DFT results

Within PBE, the Li-Pb compound Li3Pb (space group Fm-3m, No. 225) is found to have a density of states within about 0.2 eV of the Fermi energy of 0.327 states/eV per atom and a Fermi velocity averaged over the Fermi surface of 8.219 10⁵ m/s.

Within PBEsol, the Cu-Sn compound CuSn4 (space group Ccce, No. 68) is found to have a density of states within about 0.2 eV of the Fermi energy of 0.432 states/eV per atom.

A two-dimensional crystal of vanadium zirconium selenide (VZrSe4) (+1.2% biaxial strain in its plane) was studied in revPBE, where its density of states within about 0.2 eV of the Fermi energy equals 0.597 states/eV per atom, its spin polarization near EF equals 84.47 %, its largest local spin magnetic moment μ_spin equals 1.517 μB, its ΔE vs. the undeformed cell equals 2.788 meV atom⁻¹ and its mean in-plane 2D stress (positive = tensile) equals 0.824 N/m.

Within PBE, Mn3BN3 (space group P4/mmm, No. 123) is found to have a density of states within about 0.2 eV of the Fermi energy of 0.642 states/eV per atom, a spin polarization near EF of -13.84 % and a largest local spin magnetic moment μ_spin of 2.768 μB.

Within r2SCAN, Au (space group Fm-3m) is found to have a density of states within about 0.2 eV of the Fermi energy of 0.269 states/eV per atom, a Fermi velocity averaged over the Fermi surface of 14.30 10⁵ m/s, a Hill shear modulus of 18.34 GPa, a Young's modulus (Voigt–Reuss–Hill average) of 52.91 GPa, a Hill-averaged Poisson ratio of 0.443 and a longitudinal wave speed cL in a polycrystal of 3.095 km/s. When Au (Fm-3m) is measured, the shear modulus is 27 GPa (fcc), the Young's modulus is 82.7 GPa (fcc), the Poisson's ratio is 0.42 and the longitudinal speed of sound is 3200 m/s, or 3.2 km/s (typical value).

Within PBE+D3(BJ), Si2Bi2O (space group I4/mmm) is found to have a density of states within about 0.2 eV of the Fermi energy of 0.359 states/eV per atom.

the Co-Fe compound CoFe (space group Pm-3m, No. 221) was studied in revPBE, where its density of states within about 0.2 eV of the Fermi energy equals 0.662 states/eV per atom, its spin polarization near EF equals -54.49 % and its largest local spin magnetic moment μ_spin equals 2.831 μB. When it is measured, the ordered moment is 3 μB (B2, for Fe, ordered alloy, approximate value, polarised neutron diffraction).

Ga (space group Fm-3m) was studied in PBE, where its density of states within about 0.2 eV of the Fermi energy equals 0.417 states/eV per atom.

B2 AuMn (space group Pm-3m, No. 221) was studied in rVV10 (remark: not the ground state), where its density of states within about 0.2 eV of the Fermi energy equals 0.627 states/eV per atom, its Fermi velocity averaged over the Fermi surface equals 5.825 10⁵ m/s, its spin polarization near EF equals -46.78 %, its Hill shear modulus equals 31.79 GPa, its Young's modulus (Voigt–Reuss–Hill average) equals 87.10 GPa and its elastic modulus C11 equals 127.2 GPa.

Within PBEsol, platinum monogermanide (PtGe) (space group P2_13, No. 198) is found to have a density of states within about 0.2 eV of the Fermi energy of 0.314 states/eV per atom.

the Pt-Cu-Al compound PtCu4Al2 (space group R3m, No. 160) (+1.6% uniaxial strain along [0001], other dimensions held) was studied in PBE, where its density of states within about 0.2 eV of the Fermi energy equals 0.338 states/eV per atom, its ΔE vs. the undeformed cell equals 2.486 meV atom⁻¹ and its uniaxial normal stress (compression negative) equals 3.467 GPa.

Within PBEsol, the Cr-Ga compound Cr3Ga (space group Pm-3n, No. 223) is found to have a density of states within about 0.2 eV of the Fermi energy of 0.658 states/eV per atom.

Within BLYP, the Fe-Pt-Pd-Ni compound FePtPdNi (space group Pmmm, No. 47) (-1.2% biaxial strain in the (010) plane) is found to have a density of states within about 0.2 eV of the Fermi energy of 0.967 states/eV per atom, a Fermi velocity averaged over the Fermi surface of 2.961 10⁵ m/s, a spin polarization near EF of -58.07 % and a largest local spin magnetic moment μ_spin of 3.102 μB.

PbGe (space group F-43m) (+2.25% biaxial strain in the (110) plane) was studied in PBE, where its density of states within about 0.2 eV of the Fermi energy equals 0.216 states/eV per atom, its Fermi velocity averaged over the Fermi surface equals 7.397 10⁵ m/s, its ΔE vs. the undeformed cell equals 7.559 meV atom⁻¹ and its average of the two in-plane principal stresses (tension taken as positive) equals 1.626 GPa.

Ti2PbC MAX phase (-0.75% biaxial strain in the (0001) plane) was studied in optB88-vdW, where its density of states within about 0.2 eV of the Fermi energy equals 0.530 states/eV per atom.

B2 AgZn was studied in r2SCAN, where its density of states within about 0.2 eV of the Fermi energy equals 0.234 states/eV per atom and its Fermi velocity averaged over the Fermi surface equals 14.70 10⁵ m/s.

zirconium chromium nitride (ZrCrN2) (space group P4/mmm, No. 123) (on the lattice of ZrTiN2) was studied in r2SCAN, where its density of states within about 0.2 eV of the Fermi energy equals 0.322 states/eV per atom, its Fermi velocity averaged over the Fermi surface equals 5.885 10⁵ m/s, its spin polarization near EF equals 41.91 % and its largest local spin magnetic moment μ_spin equals 3.111 μB.

Within RPBE, La2Rh2Cd (space group P4/mbm) is found to have a density of states within about 0.2 eV of the Fermi energy of 0.753 states/eV per atom.

Sn2CGe (space group P3m1) (+2% uniaxial strain along [0001], other dimensions held) was studied in AM05, where its density of states within about 0.2 eV of the Fermi energy equals 0.223 states/eV per atom, its Fermi velocity averaged over the Fermi surface equals 4.004 10⁵ m/s, its ΔE vs. the undeformed cell equals 4.385 meV atom⁻¹ and its uniaxial normal stress (compression negative) equals 3.011 GPa.

the Li-In compound LiIn7 (space group P-6m2, No. 187) (on the lattice of LiMg7) was studied in LDA, where its density of states within about 0.2 eV of the Fermi energy equals 0.396 states/eV per atom.

vanadium tin oxide (VSnO4) (space group Cmmm, No. 65) (+2.4% shear strain between [100] and [001]) was studied in PBEsol, where its density of states within about 0.2 eV of the Fermi energy equals 0.317 states/eV per atom, its spin polarization near EF equals 99.99 %, its largest local spin magnetic moment μ_spin equals 1.001 μB, its ΔE vs. the undeformed cell equals 2.719 meV atom⁻¹ and its shear stress τ equals 3.297 GPa.

Within rSCAN, nickel monoantimonide (NiSb) (space group Fm-3m, No. 225) is found to have a density of states within about 0.2 eV of the Fermi energy of 0.616 states/eV per atom, a Fermi velocity averaged over the Fermi surface of 9.214 10⁵ m/s and a total energy with respect to the P63/mmc structure of 302.9 meV atom⁻¹.

Si2CGe (space group Pmn21) was studied in rSCAN, where its density of states within about 0.2 eV of the Fermi energy equals 0.106 states/eV per atom.

nickel manganese phosphide (NiMnP) (space group P-62m, No. 189) was studied in PBEsol, where its density of states within about 0.2 eV of the Fermi energy equals 0.612 states/eV per atom, its spin polarization near EF equals -65.32 % and its largest local spin magnetic moment μ_spin equals 2.255 μB.